GaAl₃As₂Bi₂ (P3m1), in the unit cell of GaAl₃As₂Sb₂ | HSE03 | calculated band gap 0.0 eV
α-cristobalite-like carbon dioxide | GGA-PBEsol | volume 8 Å³ per atom [expt.: CO2 (Pa-3): volume = 14.82 Å³/atom (150 K, diffraction)]
NiAs-type SnCu (P63/mmc), +2.4% biaxial strain in the (10-10) plane, other dimensions held | LAK | density of states within about 0.2 eV of the Fermi level 0.327 states/eV per atom | mean Fermi velocity 11.66 10⁵ m/s
SrCu4Sb2 (R-3m), on the lattice of SrCu4As2 | PET-OMat-S (machine-learned potential) (remark: without LO-TO splitting) | highest zone-center phonon frequency 236 cm⁻¹
Ta2W4Mo (R-3m) | GGA-PBEsol | bulk modulus 284 GPa
NaAlBiH (P6₃mc) | GGA-PBEsol | formation energy -0.2 eV per atom
InSnF₅ (Immm), biaxially strained by -0.75% in the (001) plane | r2SCAN meta-GGA (remark: without LO-TO splitting) | highest zone-center phonon frequency 577 cm⁻¹
Au₂Hg₂Sc₂TeS₅ (P1) | HISS | calculated band gap 2.7 eV